Q: What does PBEsol give for Pt₇Ni₃ in #12 (in the ferromagnetic phase)?
A: The volume is 13.8 Å³/atom.

Task: estimate the PBEsol+D3 result for Cs₂Rb₂HgSb₂ in #166 (+2% biaxial strain parallel to (0001)).
Answer: mean electron mass 0.27 m_e

Task: estimate the r2SCAN result for BaSrGe₂Se₄ in #10.
Answer: mean distance from the Ge site to its 6 nearest neighbours 2.926 Å

Q: What does PBEsol give for SrRuO₃ in #186 (remark: without LO-TO splitting)?
A: The top optical phonon is 686 cm-1.

Task: estimate the rVV10 result for Nb2Se in P4/nmm.
Answer: elastic constant C33 72.32 GPa, elastic constant C44 20.68 GPa and Poisson's ratio (Hill average) 0.274

Q: What does WC give for antiperovskite Ba₃SnO in #221 (uniaxial strain ∥ [001]: -1.5%)?
A: The volume is 31.4 Å³/atom.
In the lab, unstrained Ba3SnO (Pm-3m) shows a volume of 32.34 Å³/atom (diffraction).

Task: estimate the DD-r2SCANH result for C14H14Cl2N2O4Pt in C2/c.
Answer: computed smallest direct gap 5.014 eV

Task: estimate the OFR2 result for Ca₂ZrO₄ in #139.
Answer: hole mass (harmonic mean over directions) 1.412 m_e

Q: What does PBEsol give for Sc5IrIn4 in P4/mmm (+0.5% biaxial strain in the (001) plane)?
A: The volume is 20.7 Å³/atom.

Task: estimate the HSE06+D3 result for C₁₆H₂₈CuN₂O₂ in #15 (remark: doubtful).
Answer: hole mass (harmonic mean over directions) 5.372 m_e

Q: What does HISS give for RuAuF₆ in #166?
A: The largest spin moment on one atom is 1.995 μB.

Q: What does PBEsol give for Pb₂ZnSe₂Te in #119?
A: The volume is 33.7 Å³/atom.

Q: What does r2SCAN give for FeCoGa in I4mm?
A: The net moment is 1.44 μB/atom.

Task: estimate the r2SCAN result for SrCu2O3 in Cmmm.
Answer: longest distance from Cu to its first shell of neighbours 1.967 Å

Q: What does PBEsol give for TaIr₂Al₅ in #139?
A: The density of states within about 0.2 eV of the Fermi level is 0.154 states/eV per atom, the shear modulus (Hill average) is 104.5 GPa, the Young's modulus (Hill average) is 260.5 GPa, the elastic constant C11 is 309.9 GPa, the elastic constant C12 is 113.3 GPa and the elastic constant C13 is 109.8 GPa.

Task: estimate the MACE-MPA-0 (machine-learned potential) result for In₈As₃Sb₅ in #160.
Answer: energy of formation -0.15 eV/atom